PBE gives berlinite (AlPO4) in P3121 a volume of 13.7 Å³/atom. As measured, AlPO4 (P3121) has a volume of 12.89 Å³/atom (diffraction).